CrN (space group #139), +3.6% shear strain between [100] and [001] / PBEsol / magnetic moment 0.0 Bohr magnetons per atom
hcp Mg / r2SCAN+D3(BJ) / theoretical bandgap energy 0.0 eV [expt.: band gap 0 eV (a metal, no gap)]
Sn2Cs2Cl3I3 (space group #115) / HSE06@PBE / theoretical minimum direct energy gap 0.610 eV
Cu4SiCS6 (space group C2) / PBE / hole conductivity effective mass (directional harmonic mean) 0.677 mₑ